Simulation summary

We ran r2SCAN on LiGaTi₂O₆ in Cm and found that its mean atomic volume is 10.8 Å3/atom.

We ran r²SCAN+U on Ni2V2O7 in C2/m and found that its mass density is 4.24 g/cm^3 and its energy above the lowest-energy combination of other phases is 51 meV per atom.

We ran Boltzmann equation in r²SCAN, with Be's mass set to 24.3 on Be₆GeO₈ in P4̄2m (temperature: 300, mass of: Be, mass: 24.3) and found that its relative coherence contribution to the lattice thermal conductivity at 300 K (BTE, r2SCAN, one element's mass changed) is 0.71 %, its relative weight of four-phonon processes in the scattering of heat-conducting phonons at 300 K after changing the mass of one atomic species (r2SCAN Boltzmann transport) is 2.0 %, its phonon mean free path at 50% cumulative lattice thermal conductivity at 300 K (BTE, r2SCAN, one element's mass changed) is 107.1 nm, its lattice thermal conductivity along the a axis at 300 K from the Boltzmann transport equation in r2SCAN with the atomic mass of one element changed is 50.98 W/m-K, its phonon thermal conductivity along the b axis at T = 300 K from r²SCAN Boltzmann transport calculations with the mass of one atomic species modified is 50.98 W/m-K and its κph ∥ c (300 K, phonon BTE, DFT-r2SCAN, modified mass for one element) is 45.23 W/m-K.

We ran r²SCAN+rVV10 on CaBi₂O₆ in P3̄1m and found that its elastic shear modulus is 45 GPa and its modulus of elasticity in tension is 117 GPa.

We ran r2SCAN on tetragonal YOF and found that its formation energy is -4.19 eV per atom. Experiment gives YOF (R-3m) a formation enthalpy of -1235 kJ/mol (powder, 298 K, oxide melt drop solution calorimetry).

When Li2La2Pr4Ga in I4/mmm is calculated with r2SCAN (remark: 4f moments left out), the net magnetic moment μ is 0.00 μB per atom.

We ran QSGW with the vertex on CsTe₂O₆ in R3̄m and found that its vertex-corrected QSGW band gap is 2.17 eV and its vertex-corrected QSGW direct band gap is 2.20 eV. In the lab, it shows a band gap of 1.36 eV (powder, diffuse reflectance).

When Ba₄InSb₃O₁₂ in I4₁/amd is calculated with DD-r²SCANH with spin-orbit coupling, the calculated energy gap is 1.95 eV.

We ran r2SCAN on Mg₃WN₄ in Pmn2₁ and found that its mean atomic volume is 12.8 Å3/atom.

When KNaSn₂Sb₂ in P3m1 is calculated with r²SCAN+rVV10, the calculated energy gap is 0.31 eV.

We ran r2SCAN on ordered ZrAs₀.₂₅P₀.₇₅ in P6̄m2 and found that its net magnetic moment μ is 0.00 μB per atom.

When CrAl₄ in Im3̄m is calculated with r2SCAN, the mean atomic volume is 18.2 Å3/atom.

When LiAlGeSi₆As₂ in P3m1 is calculated with r2SCAN, the elastic shear modulus is 39 GPa and the modulus of elasticity in tension is 97 GPa.

We ran r²SCAN+rVV10 on Li₂SnO₃ in C2/m and found that its elastic shear modulus is 62 GPa and its modulus of elasticity in tension is 154 GPa.

When the (21-30) surface of 2H-AuAlO2 in P63/mmc is calculated with r2SCAN, the surface energy is 1.32 J m-2.

When RaSnSeS2 in Pnma is calculated with HSE06+D3, the calculated Eg (direct) is 1.76 eV, the calculated band gap with SOC is 1.50 eV, the mass density is 6.39 g/cm^3 and the energy above the lowest-energy combination of other phases is -4 meV per atom.

When the (100) surface of La4GeI5 in C2/m is calculated with r²SCAN+rVV10, the surface energy is 0.23 J m-2.

We ran G0W0 from r²SCAN on theta-Al₂O₃ and found that its calculated spin-orbit-corrected G0W0 minimum direct gap is 8.44 eV and its calculated difference between the direct and fundamental band gaps (G0W0+SOC) is 0.37 eV.

We ran r2SCAN on beta-WSi₂ and found that its lattice thermal conductivity along the a axis at 300 K from the Boltzmann transport equation with r2SCAN is 12.61 W/m-K, its κ_lat,b (300 K, BTE, r2SCAN) is 12.61 W/m-K, its lattice thermal conductivity along the c axis at 300 K (BTE, r2SCAN) is 17.89 W/m-K, its phonon mean free path at 50% cumulative lattice thermal conductivity at 300 K (BTE, r2SCAN) is 72.6 nm, its lattice contribution to the thermal conductivity at 300 K (directional average, single isotope per element, r2SCAN + BTE) is 14.61 W/m-K and its 4-phonon to total scattering rate ratio for heat-carrying modes (phonon BTE, r2SCAN, 300 K) is 1.8 %. Experimentally, WSi2 (tetragonal, I4/mmm) has a thermal conductivity of 45 W/(m K).

We ran MPB, on r²SCAN with the gap of HSE06 on SnGeSi2 in I-42d (remark: the shortest wavelength that was tried) and found that its shortest anomalous-dispersion wavelength λ_min of a waveguide is 1314 nm.

We ran r2SCAN on NaSc2AsS2 in R-3m and found that its incompressibility is 62 GPa.

When the (031) surface of Ta10Ga5GeC2 in Pmma is calculated with r2SCAN, the E_vac − EF is 4.65 eV.

When the (103) face of KZn₂Sb₂ in I4/mmm is calculated with r2SCAN, the surface energy is 0.34 J m-2.

When AgCd₂AlSe₄ in I4̄2m is calculated with HSE06, the calculated Eg (direct) is 1.86 eV.

We ran HSE06 on PHF4 in P21/c and found that its calculated Eg (direct) is 9.59 eV.

When Hf2ReB2 in P4/mbm is calculated with r2SCAN, the net magnetic moment μ is 0.00 μB per atom.

When Ag₃CdIn₄ in I4/mmm is calculated with r²SCAN+rVV10, the mean atomic volume is 20.8 Å3/atom.

We ran r2SCAN on RbZnAlAs2 in I-4m2 and found that its formation energy is -0.63 eV per atom.

When NaAsSeS in Cc is calculated with r²SCAN+rVV10, the elastic shear modulus is 11 GPa and the modulus of elasticity in tension is 27 GPa.

We ran r2SCAN on MgHf₅N₆ in C2/m and found that its net magnetic moment μ is 0.00 μB per atom.

We ran r²SCAN+rVV10 on Mg₃BeTe₄ in P4̄3m and found that its elastic shear modulus is 17 GPa and its modulus of elasticity in tension is 45 GPa.

When Ga₃AsS₃ in Cm is calculated with DD-RSH-CAM with spin-orbit coupling, the calculated excess of the smallest direct bandgap over the fundamental bandgap at the DD-RSH-CAM level is 0.17 eV.